Calculated properties

Within rVV10, crednerite CuMnO2 is found to have a bulk modulus of 114 GPa. Experimentally, it has a bulk modulus of 116 GPa (monoclinic distorted delafossite, powder, synchrotron XRD in diamond anvil cell).
Within PBE+D3, K2SO4 [Pnma] is found to have a lattice constant a of 7.482 Å, a lattice constant b of 5.771 Å and a lattice constant c of 10.090 Å. As measured, it has a = 7.423, b = 5.722, c = 10 Å (50 K, diffraction, on the paper's own axes).
Co3O4 [Fd-3m] was studied in vdW-DF3-opt2, where its elastic constant C33 equals 313 GPa, its elastic constant C44 equals 89.9 GPa and its elastic constant C66 equals 89.9 GPa.
Li3BO3 (lithium orthoborate) [P2_1/c, no. 14] was studied in PBE, where its static dielectric constant equals 7.3. Experiment gives it a static permittivity of 5 (ceramic, approximate value, microwave frequency).
CaAl2Si2O7(OH)2·H2O [Cmcm] was studied in vdW-DF-cx, where its calculated least direct gap equals 5.32 eV.
Within LDA, AlSb (aluminum antimonide) is found to have a bulk modulus of 56 GPa. Experiment gives it a bulk modulus of 58.2 GPa (zincblende).
PtTe [R-3m, no. 166] was studied in r2SCAN0, where its volume equals 23.0 Å³ per atom. In experiments on PtTe (R-3m), the volume is 22.65 Å³/atom (diffraction).
ferroelectric sodium nitrite was studied in BEEF-vdW, where its lattice constant a equals 3.631 Å, its lattice constant b equals 5.495 Å and its lattice constant c equals 5.652 Å. In the lab, it shows a = 3.642, b = 5.375, c = 5.653 Å (diffraction, on the paper's own axes).